Computed values

At the r2SCAN meta-GGA level, PtPd₅GeSi₂ (P1) shows a D(E) averaged from about 0.4 eV below to about 0.4 eV above E_F of 0.218 states/eV per atom.

According to SevenNet-0 (machine-learned potential), an In-for-Cd substitution (site 2 of 3) in intermetallic BaCd₁₁ (I4₁/amd) (1 in 22) has a substitution energy E_sub of -0.01 eV.

At the DFT (PBEsol) level, the (10-10) surface of ZrOs2 (P63/mmc) (4.5 Å film) shows a D(E) averaged from about 0.2 eV below to about 0.2 eV above E_F of 1.234 states/eV per atom.

At the SCAN level, the (0 1 0) surface of orthorhombic LiInSe₂ (12.6 Å film) (remark: doubtful: it includes the strain energy of another functional's geometry) shows a γ_surf of 0.43 J m-2.

According to r2SCAN meta-GGA, the (1 0 0) surface of lanthanum iridium silicide (LaIrSi₃) (I4mm) (4.3 Å film) (remark: doubtful: it includes the strain energy of another functional's geometry) has a γ_surf of 1.41 J m-2.

According to PET-OMat-S (machine-learned potential), barium magnesium antimonide (BaMg₂Sb₂) (P-3m1) has a volume per atom of 33.1 Å^3/atom. As measured, it has a volume of 31.92 Å³/atom (diffraction).

At the DFT (PBE) level, zinc blende MgSe (F-43m) shows a volume per atom of 26.9 Å^3/atom.

At the WC level, ZrCuSiP (P4/nmm) shows a volume per atom of 15.0 Å^3/atom.